DFT results

niobium monoxide (Pm3̄m); PBEsol; mean atomic volume: 12.3 A^3/atom [experimental value: volume = 12.44 Å³/atom (diffraction)]
HfZr₃Pd₂ (P4mm); HSE06; density of electronic states g(E) within roughly 0.2 eV on either side of the Fermi level: 0.531 states/eV per atom; modulus of rigidity (Hill average): 50.20 GPa; modulus of elasticity (Hill average): 133.6 GPa; C11: 214.8 GPa; C12: 87.23 GPa; C13: 111.7 GPa
NbIrAgAl (F4̄3m); r2SCAN; crystallographic density D_x: 10.96 g cm⁻³; average nearest-neighbor distance ⟨d_NN⟩: 2.744 Å; lattice constant a: 6.337 Å; average distance from the Ag site to its 8 nearest neighbors: 2.744 Å
ScAl2N3 (I-4m2), at 10 GPa; r2SCAN; calculated direct gap E_g,dir: 2.890 eV
Hf2PdAu3 (P4mm); PBEsol; C33: 340.3 GPa; C44: 77.46 GPa; Drude ħω_p (rms average over x, y and z): 3.448 eV; ω_p (basal plane): 4.108 eV; Drude plasma frequency for light polarized along c: 1.385 eV; ρ × λ (directional average): 23.44 10⁻¹⁶ Ω m²
TiCo₂Sn (Fm3̄m), at the lattice parameters of HfCo₂Sn; r2SCAN (remark: without LO-TO splitting); highest optical phonon frequency at Γ: 192 cm-1
Cu2CdSiSSe3 (Cm), -1.6% uniaxial strain along [100]; r2SCAN; mean atomic volume: 21.4 A^3/atom
Sr₂ZnPAs (Cmc2₁); PBEsol; mean atomic volume: 25.3 A^3/atom